Computed values

According to DFT (PBEsol), Ca2Sn2GeP (#99) has a volume per atom of 25.8 Å3/atom.
At the r2SCAN+SOC level, MgPb3Se3Te (#160) shows a volume per atom of 32.3 Å3/atom.
At the PET-OMat-S (machine-learned potential) level, MgZnSe2 (P-4m2) (at 6 GPa) shows a volume per atom of 22.9 Å3/atom.
At the r2SCAN meta-GGA level, In2AlGaSe6 (#1) (at 2 GPa) shows a volume per atom of 26.1 Å3/atom.
According to DFT (PBEsol), RbK2LaBr6 (R3) (-1% biaxial strain in the (0001) plane) has a volume per atom of 40.3 Å3/atom.
According to DFT (PBEsol), Cu2ZnHfS4 (#121) has a volume per atom of 19.2 Å3/atom.
According to r2SCAN meta-GGA, FrLi3S2 (#164) (biaxially strained by -2% in the (10-10) plane) has a volume per atom of 33.0 Å3/atom.
According to PET-OMat-S (machine-learned potential), PbZnSn2Sb4 (I-4) (at 4.5 GPa) has a volume per atom of 33.5 Å3/atom.
At the HISS level, Ni2CuAl3 (#65) (at 20 GPa) shows a volume per atom of 10.9 Å3/atom.
According to DFT-LDA, Zn2SnSeS3 (Cm) has a volume per atom of 21.8 Å3/atom.
According to PET-MAD-S 1.6 (machine-learned potential), Cd3HgS4 (P-43m) has a volume per atom of 25.6 Å3/atom.
According to HSE06 hybrid DFT, VTaNbC3 (#99) has a volume per atom of 10.4 Å3/atom.
At the PET-OMat-S (machine-learned potential) level, Co4Al3GaGe4 (#107) shows a volume per atom of 14.4 Å3/atom.
According to DFT (PBEsol), Sr2SnPbSi (Pm) (+2.4% biaxial strain in the (010) plane) has a volume per atom of 30.9 Å3/atom.
According to HSE12s, NbIr (#123) has a volume per atom of 15.5 Å3/atom. When it is measured, the volume is 15.65 Å³/atom (diffraction).
At the DFT-LDA level, MoIr2Al (#123) shows a volume per atom of 13.7 Å3/atom.
According to DFT (PBEsol), Zr2Cu2GeSiSb2 (#115) has a volume per atom of 17.9 Å3/atom.
At the rev-vdW-DF2 level, SiC (#65) shows a volume per atom of 14.6 Å3/atom. In experiments on SiC (R3m), the volume is 10.36 Å³/atom (diffraction).
At the DFT-LDA level, Ca4GeS5 (I4) (at 2 GPa) shows a volume per atom of 20.7 Å3/atom.
According to MS1, ReSi (#198) has a volume per atom of 13.4 Å3/atom. Experiment gives it a volume of 13.61 Å³/atom (diffraction).
At the GAM level, Hg4ZnS4Te (Imm2) shows a volume per atom of 28.5 Å3/atom.
At the PET-MAD-S 1.6 (machine-learned potential) level, Ba2SrPbTeS3 (#6) shows a volume per atom of 32.5 Å3/atom.
According to SOGGA, YGdAl4 (#216) has a volume per atom of 19.8 Å3/atom.
At the rVV10 level, BCl3 (#176) (at 4 GPa) shows a volume per atom of 20.0 Å3/atom. As measured, BCl3 (P63/m) at ambient pressure has a volume of 26.21 Å³/atom (diffraction).
At the DFT-LDA level, Sc4Se3SCl4 (Fmm2) (+1% biaxial strain in the (001) plane) shows a volume per atom of 23.0 Å3/atom.
At the DFT-LDA level, PdV (#221) shows a volume per atom of 13.9 Å3/atom.
At the DFT-LDA level, Cd5S2SeTe2 (#160) shows a volume per atom of 28.5 Å3/atom.
According to HSE06 hybrid DFT, Ca2GeTe2F2 (P-4m2) has a volume per atom of 23.6 Å3/atom.
At the HSE06 hybrid DFT level, ZrNiCuAl (#186) shows a volume per atom of 14.9 Å3/atom.
At the PET-OMat-S (machine-learned potential) level, B4P2AsSb (P-4m2) shows a volume per atom of 13.8 Å3/atom.
At the PET-MAD-S 1.6+D3(BJ) (machine-learned potential) level, Li3MoO3F3 (#146) (biaxially strained by -1% in the (0001) plane) shows a volume per atom of 9.9 Å3/atom.
According to PET-OMat-S (machine-learned potential), BeCd2Zn3Te6 (P3m1) has a volume per atom of 30.6 Å3/atom.